When Janus MoSSe (in the GeSSe lattice) is calculated with rev-vdW-DF2, the bulk modulus is 25 GPa.
We ran GGA-PBE on Cr4S3Se3 (space group R3) (+0.8% uniaxial strain along [0001]) and found that its highest spin moment of any atom is 3.172 μB.
We ran GGA-PBEsol on ScAgSe2 (space group P212121) and found that its ΔE_f is -1.1 eV atom⁻¹.
When ordered Cd0.5Hg0.5S0.5Te0.5 (space group #156) is calculated with GGA-PBE, the c44 is 10.42 GPa, the Poisson's ratio (Hill) is 0.360, the isotropic aggregate V_P is 2.999 km s⁻¹, the polycrystalline transverse sound velocity is 1.403 km s⁻¹ and the Debye temperature derived from elastic moduli is 148.3 K.
We ran r²SCAN+D3(BJ) on orthorhombic silicon(IV) selenide ((001) biaxial strain, ε = -1.5%) and found that its calculated E_g is 2.0 eV. When unstrained SiSe2 (phase not stated) is measured, the band gap is 2.4 eV.
We ran GFN1-xTB (tight binding) on ordered In0.4Ga0.4Al0.2N (space group #44) and found that its arithmetic mean of the Voigt and Reuss shear moduli is 41.16 GPa and its E_VRH is 107.1 GPa.
When GeZrSi2O8 (space group #119) is calculated with WC (remark: doubtful: it includes the strain energy of another functional's geometry), the ΔE_f is -2.6 eV atom⁻¹.
When NaBiTe2 (space group P3m1) is calculated with GGA-PBE, the ΔE_f is -0.4 eV atom⁻¹.
When Au2Ge2Te5 (space group #164) is calculated with LDA (VWN) (remark: doubtful), the N(E) within ~0.2 eV of E_F is 0.418 states/eV per atom.
We ran GGA-PBEsol on ilmenite-type MnGeO3 (space group R-3) and found that its atomic volume is 10 Å³ per atom. When MnGeO3 (Pbca) is measured, the volume is 12.20 Å³/atom (diffraction).
We ran PBEsol+SOC on ordered PtGe0.5Si0.5 (space group #11) and found that its N(E) within ~0.2 eV of E_F is 0.257 states/eV per atom.
When PbVO2Se (space group #123) is calculated with SevenNet-l3i5 (machine-learned potential) (remark: without LO-TO splitting), the highest-frequency Γ mode without LO–TO splitting is 338 cm^-1.
We ran PBE+D3(BJ) on AuAlCl4 (space group #166) and found that its atomic volume is 21 Å³ per atom.
When MnFePt6 (space group #123) (uniaxial strain ε = +1.5% along [110]) is calculated with r²SCAN, the mean lateral strain ε_lat is -0.477 %.
When ordered InGa0.5Al0.5O3 (space group #187) (under +1.5% shear between [0001] and [11-20]) is calculated with r²SCAN, the calculated E_g is 2.2 eV.
We ran LDA on zinc silicon nitride (ZnSiN2) (space group #156) (at p = 9 GPa) and found that its atomic volume is 10 Å³ per atom.
We ran GGA-PBEsol on Cs2CdS2O6 (space group #166) and found that its a-axis length is 5.631 angstrom, its cell parameter along the c axis is 20.91 angstrom, its ρ_calc is 4.670 g/cc and its average nearest-neighbor distance is 1.899 angstrom.
When a sheet of GeBi2S2Te2 (+3.2% uniaxial strain in its plane, at right angles to a shortest lattice vector, other dimensions held) is calculated with HSE (remark: doubtful), the E_vac − E_CBM is 4.8 eV.
When InLuO3 (space group #155) is calculated with MACE-MPA-0+D3(BJ) (machine-learned potential), the atomic volume is 13 Å³ per atom.
We ran PBE0@PBE on ZrGeSi4N8 (space group #6) ((001) biaxial strain, ε = -3.6%) and found that its calculated E_g is 4.2 eV.
When V2CN (space group #164) (NSP calculation) is calculated with LDA (remark: doubtful: it includes the strain energy of another functional's geometry), the energy relative to the ferromagnetically initialized configuration is 0.07 meV per V atom.
We ran r²SCAN on cubic strontium titanium trioxide (space group #221) (-4.5% biaxial strain parallel to (111), zero out-of-plane strain) and found that its hole effective mass (harmonic mean over directions) is 1.098 m₀, its E(ε) − E(0) is 77.76 meV atom⁻¹ and its mean in-plane normal stress in the tension-positive convention is -25.72 GPa.
We ran r²SCAN on Ta3VO10 (space group Pm) (+0.75% biaxial strain in the (100) plane) and found that its E(ε) − E(0) is 2.090 meV atom⁻¹ and its mean in-plane normal stress in the tension-positive convention is 3.279 GPa.
We ran HSE on a two-dimensional crystal of MoSnSe4 (in the VSnSe4 lattice) (remark: doubtful: this k-mesh is coarse for a metal) and found that its vacuum work function is 5.3 eV.